PBE0@PBE gives beta-SnS [Cmcm] (+1.6% uniaxial strain along [001]) (remark: doubtful) a theoretical smallest direct gap of 1.948 eV. Measurements on unstrained SnS (orthorhombic, Pnma) find a smallest direct gap of 1.3 eV (approximate).
DFT (LDA) predicts that ScBN2 [R3m, #160] (at 1.5 GPa) has a theoretical smallest direct gap of 2.523 eV.
r²SCAN+D3(BJ) gives GaIn2N3 [Cmcm, #63] a theoretical smallest direct gap of 0.575 eV.
HSE06@PBE predicts that Mg6GeZnSe8 [C2/m, #12] has a theoretical smallest direct gap of 2.135 eV.
DFT-HSE06 gives PtO8ICl [R3] a theoretical smallest direct gap of 1.154 eV.
PBE0@PBE predicts that a nanosheet of MoSe2 has a theoretical smallest direct gap of 2.878 eV.
DFT-PBE predicts that MgZnO2 [P3m1, #156] (-3% biaxial strain in the (0001) plane) has a theoretical smallest direct gap of 1.788 eV. When MgZnO2 (alloy, P63mc) is measured, the band gap is 4.5 eV (film).
PBE0 predicts that TiO2 [Fd-3m, #227] (at 4.5 GPa) has a theoretical smallest direct gap of 5.805 eV. In the lab, TiO2 (anatase, I41/amd) at ambient pressure shows a smallest direct gap of 3.5 eV.